Computed values

vdW-DF-cx run on CdCl2-type NiI2 finished: largest spin moment on one atom = 1.192 μB [observed: ordered moment 1.6 μB (for Ni, at 4.2 K)]
LDA (VWN) run on MnBi2Te4, sheet finished: largest spin moment on one atom = 4.299 μB
LDA run on ordered MoS1.25Se0.75 (space group P3m1, no. 156), neutral S-on-Mo antisite (S_Mo) (site 4 of 4), 36 atoms/cell finished: largest spin moment on one atom = 0.018 μB
PBE run on CoCu3 (space group Pm-3m, no. 221) finished: largest spin moment on one atom = 1.421 μB, energy of mixing from Co and Cu in the Fm-3m structure = 181.3 meV/atom
vdW-DF-C09 run on α-CuV2O6 (space group P-1, no. 2), (100) face, film thickness 13.3 Å (remark: doubtful) finished: largest spin moment on one atom = 0.227 μB
PBEsol run on Mn2V2O7 (space group C2/m, no. 12), (110) face, film thickness 15.0 Å finished: largest spin moment on one atom = 3.790 μB
PBEsol+U run on CsCrCl3 (space group C2/m, no. 12), (100) face, film thickness 18.6 Å (remark: not the ground state) finished: largest spin moment on one atom = 3.755 μB
HSE06 run on Gd4Lu3ScO12 (space group P-1) finished: largest spin moment on one atom = 6.864 μB
WC run on Na4Li2MnCl8 (space group I4/mmm) finished: largest spin moment on one atom = 4.370 μB
vdW-DF2 run on BaSrCuO3 (space group Pmmn, no. 59) (remark: doubtful) finished: largest spin moment on one atom = 0.001 μB
LDA run on CsVBr3 (space group P63/mmc) (remark: not the ground state) finished: largest spin moment on one atom = 3.083 μB [observed: ordered moment 1.87 μB (for V, neutron diffraction)]
LDA run on MnZnS2 (space group P3m1) (remark: not the ground state) finished: largest spin moment on one atom = 4.716 μB